Calculated properties

[r2SCAN+rVV10] Mg3SeS2 (Immm): ΔHf = -1.62 eV atom⁻¹
[DFT-r2SCAN] PtIrGe2 (Pmn21, no. 31): ΔHf = -0.45 eV atom⁻¹
[r2SCANh] Al6Cd6Cu6GeS17 (Cm, no. 8): ΔHf = -0.83 eV atom⁻¹
[DFT-r2SCAN] Hf4Ta2TlB8Bi (C2/c, no. 15): ΔHf = -0.78 eV atom⁻¹
[r2SCAN+rVV10] K2Si4O9 (potassium tetrasilicate) (P-421m, no. 113): ΔHf = -2.83 eV atom⁻¹ [experimental value: K2Si4O9 (triclinic, P-1): formation enthalpy -4315.8 kJ/mol, or -2.982 eV/atom (298 K)]
[r2SCAN+rVV10] Be2MgS3 (Cmc21, no. 36): ΔHf = -1.34 eV atom⁻¹
[r2SCAN+rVV10] TaAg3Se4 (I-42m, no. 121): ΔHf = -0.37 eV atom⁻¹
[DFT-r2SCAN] Zr7As8 (Fm-3m, no. 225): ΔHf = -1.23 eV atom⁻¹
[DFT-r2SCAN] MgO (magnesia) (Fm-3m, no. 225): ΔHf = -2.97 eV atom⁻¹ [experimental value: formation enthalpy -601.7 kJ/mol (298 K, Kubaschewski thermochemical tables)]
[DFT-r2SCAN] BaTaSe3 (P63/mmc): ΔHf = -1.52 eV atom⁻¹
[DFT-r2SCAN] Zn4La3Ba (Im-3m, no. 229): ΔHf = -0.25 eV atom⁻¹
[r2SCAN+rVV10] GdPb14NaTe24 (P1, no. 1): ΔHf = -0.41 eV atom⁻¹